Calculated properties

Task: estimate the DFT-PBEsol result for trigonal Cu2AsBr (P3m1) (uniaxial strain ε = +1.5% along [11-20]).
Answer: mean density of states in a window of roughly ±0.2 eV centred on EF 0.333 states/eV per atom, average vF 5.296 10⁵ m/s, ΔE vs. the undeformed cell 0.251 meV atom⁻¹ and longitudinal stress in uniaxial tension (+) or compression (−) 0.283 GPa

Task: estimate the DFT-PBEsol result for monoclinic ordered NbAs0.5P0.5 (Cm) (uniaxial strain ε = -1% along [001]).
Answer: maximum distance from As to its first-shell neighbors 2.608 Å and mean strain normal to the load axis 0.345 %

Task: estimate the DFT (r2SCAN) result for defect chalcopyrite HgAl2Te4.
Answer: E_form -0.48 eV per atom

Task: estimate the r2SCAN+D3(BJ) result for MoReSe4 (P-6m2) (at 4.5 GPa).
Answer: mean density of states in a window of roughly ±0.2 eV centred on EF 0.544 states/eV per atom

Q: What does DFT-PBE give for cubic yttrium aluminum nitride YAl3N4 (Pm-3m) (at the lattice parameters of YSc3N4)?
A: The ⟨dNN⟩ is 2.313 Å and the mean distance between the aluminum site and the 6 closest atoms is 2.313 Å.

Q: What does PET-MAD-S 1.6 (machine-learned potential) give for gamma-TaNO (+0.75% [001]/[010] shear strain)?
A: The ΔE vs. the undeformed cell is 0.115 meV atom⁻¹ and the tangential stress is 0.396 GPa.

Q: What does DFT-PBE give for hexagonal SnC (tin carbide) (P63mc)?
A: The calculated Eg (direct) is 0.678 eV.

Q: What does DFT-PBE give for Hf3VN4 (Pm-3m) (remark: doubtful)?
A: The mean density of states in a window of roughly ±0.2 eV centred on EF is 0.623 states/eV per atom.

Task: estimate the DFT-PBEsol result for orthorhombic GaB4P5 (Imm2) (external pressure of 0.5 GPa).
Answer: cell parameter a 3.296 Å, b 16.66 Å, length of lattice vector c 4.712 Å, density 3.438 g/cm³, ⟨dNN⟩ 1.997 Å and mean distance between the boron site and the 4 closest atoms 1.986 Å

Task: estimate the DFT-PBEsol result for rhombohedral FePtPdNi intermetallic (R3m) ((10-10) plane strained biaxially by -2%).
Answer: cell parameter a 2.693 Å, length of lattice vector c 24.96 Å, density 13.49 g/cm³, ⟨dNN⟩ 2.488 Å, shortest bond length from Pt to its first coordination sphere 2.601 Å and maximum distance from Pt to its first-shell neighbors 2.795 Å

Q: What does MACE-MPA-0 (machine-learned potential) give for tetragonal ordered Cd0.5Zn0.5S (P-4m2) (uniaxial strain ε = -4.5% along [100])?
A: The ΔE vs. the undeformed cell is 10.21 meV atom⁻¹ and the longitudinal stress in uniaxial tension (+) or compression (−) is -3.186 GPa.

Q: What does DFT-PBE give for cubic FeCoAgPb intermetallic (F-43m) (at the lattice parameters of FeCoCuPb) (remark: doubtful)?
A: The mean density of states in a window of roughly ±0.2 eV centred on EF is 0.458 states/eV per atom and the spin polarization near the Fermi level is -16.57 %.

Task: estimate the DFT-PBEsol result for rhombohedral SbAlP2 (R3m).
Answer: E_form -0.03 eV per atom

Task: estimate the DFT (r2SCAN) result for monoclinic zirconium tin oxide ZrSnO4 (C2) (remark: doubtful).
Answer: harmonic mean of the directional hole effective masses 3.517 m_e

Task: estimate the rev-vdW-DF2 result for MoTiSe3Te (P21/m) (+0.5% uniaxial strain along [100]).
Answer: maximum distance from Se to its first-shell neighbors 2.583 Å and mean strain normal to the load axis -0.157 %

Task: estimate the DFT-PBEsol result for Hf2ZrTiO8 (C222) (+2.4% biaxial strain in the (001) plane) (remark: doubtful).
Answer: harmonic mean of the directional hole effective masses 2.208 m_e

Task: estimate the hybrid DFT (HSE06) result for zinc-blende boron phosphide.
Answer: calculated Eg (direct) 4.393 eV
When BP (F-43m) is measured, the smallest direct gap is 4.25 eV (film, photo- and electroreflectance).

Q: What does DFT-PBE give for GaBSb2 (C2/m)?
A: The E_form is 0.50 eV per atom.

Q: What does DFT (r2SCAN) give for tetragonal beryllium yttrium manganese oxide Be2Y2MnO7 (P-421m)?
A: The largest local magnetic moment (spin contribution) is 2.760 μB.

Q: What does SevenNet-l3i5 (machine-learned potential) give for InAl4N5 (R-3m)?
A: The frequency of the lowest Γ-point optical mode (negative values denote imaginary frequencies) is 101.3 1/cm.

Task: estimate the DFT-PBEsol result for tetragonal CsRbClI (P4mm) ((001) plane strained biaxially by -2.4%).
Answer: strain component in the direction normal to (001) 2.246 %

Q: What does PW91 give for B2 TiCo (Pm-3m)?
A: The mean density of states in a window of roughly ±0.2 eV centred on EF is 0.977 states/eV per atom, the average vF is 3.322 10⁵ m/s, the spin polarization near the Fermi level is 31.55 % and the largest local magnetic moment (spin contribution) is 0.854 μB.

Q: What does SevenNet-l3i5 (machine-learned potential) give for tetragonal magnesium copper oxide Mg3Cu2O5 (I4/mmm)?
A: The Hill-averaged shear modulus GH is 68.54 GPa, the E_Hill is 180.3 GPa, the elastic constant C11 is 274.3 GPa, the elastic constant C12 is 90.49 GPa, the elastic constant C13 is 130.5 GPa and the elastic constant C33 is 215.1 GPa.

Task: estimate the optB86b-vdW result for orthorhombic Ba2SeI2 (Ibam) (remark: doubtful).
Answer: harmonic mean of the directional hole effective masses 1.977 m_e